Computed values

r²SCAN predicts that Zr3TiO8 in I-42m has a mean electronic relative permittivity of 5.278, a long-wavelength refractive index (mean over directions) of 2.297 and a birefringence (extraordinary less ordinary index) of -0.132.
BLYP gives rocksalt indium nitride in Fm-3m (lattice fixed to that of ZrN) a longitudinal speed of sound in a polycrystal of 6.342 km/s, a transverse speed of sound in a polycrystal of 3.582 km/s and an elastic Debye temperature of 509.6 K. Experimentally, unstrained InN (P63mc) has a Debye temperature of 660 K (298 K).
GW (G0W0@PBE) gives Ga2BP3 in P3m1 a calculated smallest direct gap of 1.649 eV.
GW (G0W0@PBE) predicts that MgZnO2 in C2/m has a calculated band gap of 3.7 eV. Measurements on MgZnO2 (alloy, P63mc) find a band gap of 4.5 eV (film).
GGA-PBE predicts that GdScO3 in Pnma (+1% biaxial strain in the (001) plane) has a net magnetic moment of 1.4 μB/atom.
GGA-PBEsol gives TaPbGe2 in P-4m2 a formation energy of 0.7 eV/atom.
GGA-PBEsol predicts that Cd4HgSe5 in I-4 has a lowest optical phonon at the zone centre (negative if imaginary) of 34.37 cm⁻¹.
GGA-PBEsol gives Ni2BiBr in P-4m2 a density of states within about 0.2 eV of the Fermi level of 0.560 states/eV per atom and a mean Fermi velocity of 1.609 10⁵ m/s.
GGA-PBEsol gives InGa3Se3S in P3m1 (+1% biaxial strain in the (0001) plane) a hole mass (harmonic mean over directions) of 0.173 m_e.
GGA-PBE gives Co3NiCu3In in P-6m2 a density of states within about 0.2 eV of the Fermi level of 1.000 states/eV per atom, a spin polarisation near the Fermi level of -62.56 % and a largest spin moment on one atom of 1.452 μB.
GGA-PBE gives Bi3Cu3Sn2 in Pmm2 a density of states within about 0.2 eV of the Fermi level of 0.400 states/eV per atom.
GGA-PBE predicts that C3Si5 in P3m1 has a formation energy of 0.5 eV/atom.
LDA+U predicts that 1:2 ordered perovskite barium zinc tantalate has a calculated band gap of 3.4 eV.
GGA-PBE gives nickel monoaluminide in Pmmn (lattice fixed to that of NiSi) a density of states within about 0.2 eV of the Fermi level of 0.534 states/eV per atom and a mean Fermi velocity of 5.118 10⁵ m/s.
PET-OMAD-S (machine-learned potential) gives SnPbSeTe in P21/m ((100)-plane biaxial strain: +2.4%) a volume of 31 Å³/atom.
BLYP predicts that Ti5NbC3N3 in Cm ([100] axis strained uniaxially by -2.4%) has a calculated band gap of 0.0 eV.
rev-vdW-DF2 gives Ga2B2N3As in P-6m2 (lattice fixed to that of Al2B2N3As) a mean distance to the nearest neighbour of 1.791 Å and a mean distance from the Ga site to its 3 nearest neighbours of 1.791 Å.
DFT-LDA gives Al3In in Pm-3m ((111)-plane biaxial strain: +0.75%) a density of states within about 0.2 eV of the Fermi level of 0.441 states/eV per atom, a mean Fermi velocity of 12.19 10⁵ m/s, an energy relative to the unstrained cell of 0.485 meV/atom and a mean in-plane stress, positive in tension of 0.492 GPa.
GGA-PBEsol predicts that theta-alumina ((001)-plane biaxial strain: -1.5%) has a mean electron effective mass of 0.39 m_e.
GGA-PBEsol predicts that anti-NiAs-type niobium nitride has a density of states at the Fermi level of 0.195 states/eV per atom and a mean Fermi velocity of 4.818 10⁵ m/s.
GGA-PBEsol predicts that a sheet of Mo3S4Se2 has an electron affinity of 4.0 eV.
GGA-PBE gives SrNbO3 in Pnma (+3.6% [010]/[100] shear strain) a mean distance to the nearest neighbour of 2.163 Å, a shortest distance from Sr to its first shell of neighbours of 2.669 Å and a longest distance from Sr to its first shell of neighbours of 3.167 Å.
MACE-MPA-0 (machine-learned potential) gives FePI in Pmn21 (remark: doubtful: it relaxed to a cell whose proportions differ from the given one's by over 8%) a shear modulus (Hill average) of 24.29 GPa, a Young's modulus (Hill average) of 61.93 GPa, a Poisson's ratio (Hill average) of 0.275, a longitudinal speed of sound in a polycrystal of 3.590 km/s, a transverse speed of sound in a polycrystal of 2.002 km/s and an elastic Debye temperature of 246.5 K.
rev-vdW-DF2 predicts that barium titanate in P63/mmc (lattice fixed to that of BaMnO3) has a calculated smallest direct gap of 1.361 eV. As measured, unstrained BaTiO3 (tetragonal, P4mm) has a smallest direct gap of 3.05 eV (single crystal, 298 K, from k^2 extrapolation, optical absorption edge).